First-principles data

| crystal | space group | case | functional | remark | result | observed |
|---|---|---|---|---|---|---|
| NaHTeO4 | P21/c | - | MACE-MPA-0+D3(BJ) (machine-learned potential) | - | heat of formation -1.30 eV atom⁻¹ | - |
| AgPt7 | #225 | - | DFT (PBEsol) | doubtful | DOS near E_F (about ±0.2 eV) 1.234 states/eV per atom | - |
| Bi2ScAlO6 | P4/mmm | - | DFT (r2SCAN) | - | CBM effective mass 0.19 m₀ | - |
| GaIn3Se4 | #6 | -3.6% uniaxial strain along [100] | r2SCAN+D4 | - | orientationally averaged effective hole mass (harmonic average) 0.236 m₀ | - |
| NaCrO2 | C2/m | +3% uniaxial strain along [001] | DFT (r2SCAN) | - | magnetic moment 0.00 μB/atom | - |
| Cd2HgS3 | #44 | - | DFT (PBEsol) | - | lowest q = 0 optical phonon frequency ν_opt (minus sign if imaginary) 33.14 cm^-1 | - |
| CoCuS2 | #166 | - | DFT (PBEsol) | - | heat of formation -0.36 eV atom⁻¹ | - |
| Sb2S2Te | I4/mmm | at 2 GPa | DFT (r2SCAN) | doubtful | DOS near E_F (about ±0.2 eV) 0.104 states/eV per atom | - |
| NbO5Ta | #31 | -1.5% biaxial strain in the (001) plane | DFT-LDA | - | CBM effective mass 0.46 m₀ | - |
| CuRuTaTi | #216 | -1.6% biaxial strain in the (001) plane | DFT (PBE) | - | ρ_calc 10.74 g/cm^3; average nearest-neighbor distance 2.704 Å; minimum first-shell coordination distance d_min of Cu 2.704 Å; longest Cu bond length in the first coordination shell 2.704 Å; strain perpendicular to the (001) plane 3.078 % | - |
| GaInSSe | - | sheet | hybrid DFT (HSE06) | - | E_vac − E_VBM 6.51 eV | - |
| Nb3Ta | #225 | - | DFT (PBEsol) | - | average volume per atom 17.5 Å^3/atom | - |
| CeSi | #62 | -3% uniaxial strain along [010], other dimensions held | DFT (PBE) | - | DOS near E_F (about ±0.2 eV) 2.697 states/eV per atom; spin polarization around the Fermi energy 50.53 %; max. atomic spin moment m_s 0.604 μ_B; E_strain 8.655 meV per atom; σ (uniaxial, tension positive) -3.975 GPa | - |
| Co6Ge6Hf | #191 | -2.4% biaxial strain in the (0001) plane | DFT (PBEsol) | - | DOS near E_F (about ±0.4 eV) 0.678 states/eV per atom; mean in-plane normal stress in the tension-positive convention -10.27 GPa | - |
| Ir2PtSi4Ti | #6 | - | DFT (PBEsol) | - | average volume per atom 14.8 Å^3/atom | - |
| AuInSe2 | P-4m2 | - | DFT (PBEsol) | - | heat of formation -0.25 eV atom⁻¹ | - |
| Mg6S7Zn | #166 | +2% uniaxial strain along [0001] | DFT (PBEsol) | - | orientationally averaged effective hole mass (harmonic average) 0.956 m₀; E_strain 2.782 meV per atom; σ (uniaxial, tension positive) 2.682 GPa | - |
| GeO4Ti | #149 | +1% biaxial strain in the (0001) plane | DFT (PBEsol) | - | CBM effective mass 1.92 m₀ | - |
| L10 FePd | P4/mmm | - | WC | - | DOS near E_F (about ±0.2 eV) 0.647 states/eV per atom; mean magnitude of the group velocity on the Fermi surface 4.900 10⁵ m/s; spin polarization around the Fermi energy -60.74 %; max. atomic spin moment m_s 2.935 μ_B | ordered moment = 3.01 μB (for Fe, extrapolated from room temperature to 0 K, by neutron diffraction) |
| Co2FePd | #139 | - | PET-OMat-S (machine-learned potential) | - | average volume per atom 12.3 Å^3/atom | - |
| post-perovskite Ga2O3 | - | - | revPBE | doubtful: it includes the strain energy of another functional's geometry | structural energy difference relative to the C2/m form 291.2 meV per atom | - |
| AuLaSi3Sr | #38 | - | DFT (r2SCAN) | - | calculated E_g 0.00 eV | - |
| CrAlF5 | Immm | on the lattice of CrGaF5 | RPBE | - | max. atomic spin moment m_s 3.770 μ_B | - |
| CNNbTa | #156 | -1.5% uniaxial strain along [0001] | DFT (PBEsol) | - | average volume per atom 13.3 Å^3/atom | - |